Formula, Symmetry, Functional, Volume [Å³ per atom], measured
beta-vanadyl phosphate, "Pnma, No. 62", DFT-r2SCAN, 11.9, volume 11.87 Å³/atom (diffraction)
tetragonal ZnLaSb2, "P4/nmm, No. 129", r2SCAN+rVV10, 26.1, -
Sr2AlH4I3, Pc, r2SCAN+rVV10, 26.9, -
orthorhombic Re2TbSiC, "Cmcm, No. 63", DFT-r2SCAN, 15.5, -
rhombohedral Ge4TeS3, "R3, No. 146", DFT-r2SCAN, 25.0, -
CaNi, R-3m, DFT-r2SCAN, 19.1, -
orthorhombic CoMoP, "Pnma, No. 62", DFT-r2SCAN, 11.9, -
hexagonal Be6CuNi, "P-6m2, No. 187", DFT-PBE, 8.7, -
orthorhombic IrNdGe2, "Immm, No. 71", DFT-r2SCAN, 19.9, -
TiCu2Si2, Immm, DFT-r2SCAN, 12.9, -
kieserite-type MgSeO4·H2O, -, DFT-r2SCAN, 10.7, -
triclinic GaZn2Se3Br, "P1, No. 1", r2SCAN+rVV10, 24.4, -